First-principles data

Compound & Space group & System & Theory & Remark & Highest-frequency Γ mode without LO–TO splitting [1/cm] & measured \\
\hline
orthorhombic Sc3SnTe2 & Immm, No. 71 & - & PET-OMAD-S (machine-learned potential) & without LO-TO splitting & 231 & - \\
trigonal Hf2Ru3Sn & P-3m1, No. 164 & - & GGA-PBEsol & without LO-TO splitting & 226 & - \\
Ca2Sc2O5 & C2/m & - & rigid-ion Morse (force field) & without LO-TO splitting & 780 & - \\
trigonal CdZn2O3 & P31m, No. 157 & - & r²SCAN & without LO-TO splitting & 560 & - \\
fluorite-type LuH2 & Fm-3m & +3% shear strain between [001] and [110] & GGA-PBEsol & without LO-TO splitting & 1211 & unstrained LuH2 (Fm-3m): highest zone-centre phonon = 1200 cm⁻¹ (powder, Raman spectroscopy) \\
chalcopyrite AgTlSe2 & I-42d & - & GGA-PBEsol & without LO-TO splitting & 177 & - \\
rhombohedral Ga7P2As2Sb3 & R3m, No. 160 & - & r²SCAN & without LO-TO splitting & 356 & - \\
tetragonal BaAu2Ga2 & I4/mmm, No. 139 & +1.5% uniaxial strain along [001] & HSE & without LO-TO splitting & 160 & - \\
CrCu2Pd & P4/mmm & - & HSE & without LO-TO splitting & 240 & - \\
RbInMo2O8 & P-3m1 & - & SevenNet-0 (machine-learned potential) & without LO-TO splitting & 920 & - \\
Au2ZnSiS4 & I-42m & - & GGA-PBEsol & without LO-TO splitting & 479 & - \\
rhombohedral ScInSSe & R3m, No. 160 & - & SevenNet-0 (machine-learned potential) & without LO-TO splitting & 258 & - \\